Calculated properties

Compound, Symmetry, System, Theory, Remark, Result, lab value
trigonal Ge2Au2Te5, P-3m1, "14% unlike-species pairs, P-3m1 ordering", r2SCAN meta-GGA, doubtful: it includes the strain energy of another functional's geometry, formation enthalpy -0.02 eV atom⁻¹, -
orthorhombic Ge2Si, Imma, strained +2.25% in shear between [001] and [100], r2SCAN meta-GGA, -, electron effective mass 0.22 m₀, -
4H-Ge, -, -, r2SCAN meta-GGA, without LO-TO splitting, ω_max(Γ) 301 1/cm, "Ge (diamond, Fd-3m): highest zone-centre phonon 300.7 cm⁻¹ (single crystal, 298 K, Raman scattering)"
rhombohedral Au4Ag, R-3m, -, RPBE, -, cell volume per atom 18.7 Å3/atom, -
WMoSeS2Te, -, "free-standing 2D crystal, uniaxial Δa/a0 = +1.6% at fixed transverse dimensions, with a the shortest lattice vector", HSE06@PBE, doubtful, EA 4.13 eV, -
C15 MgZn2, -, -, r2SCAN meta-GGA, -, D_calc 5.348 g/cm³; average nearest-neighbor distance 2.720 Å; unit-cell edge length a 7.276 Å; average distance from the Mg site to its 16 nearest neighbors 3.050 Å, "MgZn2 (η', distorted Ni2In (B8_2) type, P21/m): density 4.34 g/cm³ (density from lattice constants, precipitate in Al-Zn-Mg alloy, electron diffraction)"
tetragonal Hf2WSiO8, I-4m2, -, r2SCAN meta-GGA, "doubtful: a missing or small moment may come from starting with too little spin, or none", electronic density of states near the Fermi level (within about 0.4 eV) 0.418 states/eV per atom, -
orthorhombic PbCl2, -, (010) plane strained biaxially by +2.4%, GGA-PBEsol, -, d_max from Pb to its first coordination shell 3.136 Å; (010) out-of-plane strain -2.137 %, -
hexagonal CdBi5, P-62m, under an applied pressure of 6 GPa, GGA-PBEsol, -, unit-cell edge length a 5.824 Å; c-axis lattice parameter 5.448 Å; D_calc 12.01 g/cm³; average nearest-neighbor distance 3.254 Å; average distance from the Cd site to its 12 nearest neighbors 3.323 Å, -
zinc-blende BN, -, -, GGA-PBE, -, one-third of the trace of the high-frequency dielectric tensor 4.614; zero-frequency electronic refractive index (directional average) 2.148; birefringence n∥ − n⊥ relative to the optic axis 0.000, "electronic permittivity 4.5 (cubic, 300 K), refractive index 2.12 (cubic); BN (hexagonal layered (hBN), P63/mmc): size of the birefringence 0.9 (single crystal, at 250 nm, optically negative, imaging spectroscopic ellipsometry)"
Ge2SbGaTe5, P3m1, "+1% biaxial strain in the (0001) plane, other dimensions held", r2SCAN meta-GGA, -, theoretical band gap 0.00 eV, -
tetragonal ordered Cd0.6Zn0.4S, I4/mmm, -, DFT-LDA, -, cell volume per atom 17.8 Å3/atom, -
monoclinic Pb3SSe2, C2/m, -, r2SCAN meta-GGA, -, min. Se–1NN distance 3.059 Å; d_max from Se to its first coordination shell 3.095 Å, -
VCo2Si, Fm-3m, -, GGA-PBEsol, -, formation enthalpy -0.47 eV atom⁻¹, -
cubic ordered Cs0.5K0.5, Pm-3m, -3% biaxial (001) strain at constant perpendicular cell length, GGA-PBEsol, -, electronic density of states near the Fermi level (within about 0.2 eV) 0.956 states/eV per atom; mean carrier speed at the Fermi energy 4.201 10⁵ m/s; E_strain 2.873 meV/atom; mean in-plane stress σ∥ (positive = tensile) -0.179 GPa, -
tetragonal LiAu2N, P4/mmm, -, MACE-MPA-0 (machine-learned potential), -, Hill-averaged shear modulus GH 21.46 GPa; VRH-averaged elastic modulus E 57.78 GPa; elastic constant C11 146.6 GPa; elastic constant C12 51.18 GPa; elastic constant C13 24.35 GPa; elastic constant C33 93.43 GPa, -